First-principles data

compound  space group  system  functional  remark  result  expt.
Sb4Ta2O11  P-1  +1.5% biaxial strain in the (001) plane  AM05  -  calculated energy gap 2.66 eV  -
trigonal SnCdSe$_{2}$  P3m1, no. 156  -  r²SCAN  -  mean atomic volume 32.7 Å^3/atom  -
monoclinic ordered Sc$_{0.25}$Ga$_{0.25}$Al$_{0.5}$N  C2/m, no. 12  -  GGA-PBEsol  -  calculated direct gap E$_{g}$,dir 2.097 eV  -
monoclinic Cu$_{3}$AgZn$_{2}$Si$_{2}$Te$_{8}$  C2, no. 5  -  M08-SO  -  calculated energy gap 2.99 eV  -
trigonal Ru$_{6}$Co$_{4}$CuNi  P3m1, no. 156  -  HSE06  -  net magnetic moment μ 0.80 μB/atom  -
trigonal H$_{2}$Mn$_{2}$O$_{3}$  P-3m1, no. 164  -  r2SCAN+rVV10  not the ground state  mean atomic volume 9.5 Å^3/atom  -
GeTeF6  R-3  -  LDA  -  CBM effective mass 0.23 m_e  -
trigonal SnMg$_{5}$Se$_{4}$Te$_{2}$  P3m1, no. 156  -  PET-OMat-S (machine-learned potential)  -  formation enthalpy -0.94 eV atom⁻¹  -
tetragonal BaYBi  I4/mmm, no. 139  -  GAM  -  formation enthalpy -0.41 eV atom⁻¹  -
orthorhombic NbCo$_{6}$Ti$_{5}$  Cmmm, no. 65  -  mBEEF  doubtful: the average over energy may be far from the value at the Fermi level itself, and can even change the other way  near-Fermi-level density of states (DOS, window half-width ≈ 0.4 eV) 0.666 states/eV per atom  -
Pt3Ag5  Cmmm  -  PET-MAD-S 1.6 (machine-learned potential)  without LO-TO splitting  highest optical phonon frequency at Γ 181 cm^-1  -
triclinic C$_{5}$H$_{10}$N$_{10}$O$_{2}$  P-1, no. 2  at a pressure of 1 GPa  rVV10  -  mean atomic volume 9.5 Å^3/atom  C5H10N10O2 (P-1) at ambient pressure: volume = 10.41 Å³/atom (100 K, diffraction)
triclinic Co$_{4}$FePtNi$_{12}$  P-1, no. 2  [100] axis strained uniaxially by -2%  GGA-PBEsol  -  mean atomic volume 10.7 Å^3/atom  -
In3AlSb4  R-3m  -  PET-OMat-S (machine-learned potential)  -  formation enthalpy 0.05 eV atom⁻¹  -
Sr2AgO2I  R-3m  -  SevenNet-l3i5 (machine-learned potential)  -  G$_{H}$ 17.00 GPa; E$_{VRH}$ 45.54 GPa; elastic modulus C$_{11}$ 74.85 GPa; elastic modulus C$_{12}$ 36.52 GPa; elastic modulus C$_{13}$ 28.42 GPa; elastic modulus C$_{33}$ 88.21 GPa  -
tetragonal ZrTaSi  I4/mmm, no. 139  -  LDA  -  near-Fermi-level density of states (DOS, window half-width ≈ 0.2 eV) 0.495 states/eV per atom  -
monoclinic ordered GeSe$_{0.25}$S$_{0.75}$  Pm, no. 6  Pm-ordered, unlike-pair fraction 50%  PET-OMat-S (machine-learned potential)  doubtful: it includes the strain energy of another functional's geometry  ΔE relative to the Cm configuration -0.678 meV/atom  -
tetragonal Pd$_{5}$AuP  P4/mmm, no. 123  -  PBEsol+DMFT  -  highest long-lived on-site d-electron moment in the paramagnetic (PM) phase 0.032 Bohr magnetons; instantaneous d-shell moment (maximum over sites) 0.727 Bohr magnetons; quasiparticle mass renormalization 1.042  -
tetragonal WAs$_{2}$  I4/mcm, no. 140  -  SCAN  -  near-Fermi-level density of states (DOS, window half-width ≈ 0.2 eV) 0.510 states/eV per atom  -
orthorhombic Cu$_{3}$Ag  Pmmn, no. 59  -  GGA-PBEsol  -  lowest optical phonon frequency at Γ (imaginary shown as negative) 85.65 cm^-1  -
tetragonal Ta$_{5}$Fe  P4/mmm, no. 123  -  WC  -  near-Fermi-level density of states (DOS, window half-width ≈ 0.2 eV) 0.854 states/eV per atom; DOS spin polarization near E$_{F}$ 5.21 %; largest on-site spin moment 0.921 Bohr magnetons  -
Sc2SSe2  C2/m  -  GGA-PBEsol  -  direction-averaged hole mass m$_{h}$ (harmonic mean) 0.352 m_e  -
tetragonal Mn$_{2}$Ga$_{5}$  P4/mbm, no. 127  (001) plane strained biaxially by -1.5%  PBEsol+DMFT  -  highest long-lived on-site d-electron moment in the paramagnetic (PM) phase 2.084 Bohr magnetons; instantaneous d-shell moment (maximum over sites) 2.699 Bohr magnetons  -
Sc8BiSbTe6  Fmm2  -2% uniaxial strain along [010]  r²SCAN  -  lattice constant a 8.485 Å; unit-cell parameter b 13.34 Å; lattice constant c 14.68 Å; density 5.820 g cm⁻³; average nearest-neighbour interatomic distance 2.939 Å; minimum distance from Bi to its nearest neighbors 2.968 Å  -